ordered Hf₀.₅Ti₀.₅O₂ (C2/m, No. 12), (100) surface plane, 5.1 Å thick / GGA-PBEsol / ionization energy 6.17 eV
Mo (molybdenum), (111)-oriented slab, about 13 Å thick, with indium in place of the outermost molybdenum / WC / theoretical E_gap 0.00 eV
MnP-type platinum monogermanide / GGA-PBE / length of lattice vector a 5.828 Å / length of lattice vector b 3.744 Å / c 6.184 Å / density 13.18 g/cm3 / nearest-neighbor distance averaged over all atoms 2.511 Å / shortest interatomic contact 2.511 Å; vs experiment: a = 5.75, b = 3.72, c = 6.11 Å (powder, X-ray diffraction, on the paper's own axes)
CuCr₂S₄ (copper thiochromite) (I4₁/amd, No. 141), neutral Cu_Cr defect, simulation box of 28 atoms / GGA-PBEsol / average outward displacement of the defect's nearest neighbors 0.039 Å / largest displacement of a host atom 0.061 Å